Crystal & Space group & Functional & Average volume per atom [Å^3/atom] & experimental value \\
\hline
Ba$_{6}$Cr$_{5}$SiO$_{16}$ & R3, #146 & HSE06 & 14 & - \\
LiV2O4 & P41 & r2SCAN+U & 10 & LiV2O4 (Fd-3m): volume 10.00 Å³/atom (295 K, diffraction) \\
Pd5Ag2CdSn2 & R-3m & r²SCAN & 17 & - \\
AgScSe2 & R3m & PBE & 24 & - \\
LiLuO$_{2}$ & C2/c, #15 & r²SCAN & 12 & - \\
TmIn$_{3}$ & Pm$\bar{3}$m, #221 & r²SCAN & 24 & volume 23.53 Å³/atom (diffraction) \\
CuTiBr$_{6}$ & P$\bar{1}$, #2 & r2SCAN+rVV10 & 31 & - \\
Sr$_{3}$LaCo$_{2}$Fe$_{2}$O$_{12}$ & R3, #146 & r2SCAN+U & 11 & - \\
V(OH)$_{2}$ & C2/m, #12 & r2SCAN+rVV10 & 8 & - \\
FeRuO$_{4}$ & I4$_{1}$md, #109 & r2SCAN+U & 11 & - \\
spinel MgTi$_{2}$S$_{4}$ & - & r²SCAN & 20 & - \\
TiW & Fd-3m & r²SCAN & 16 & - \\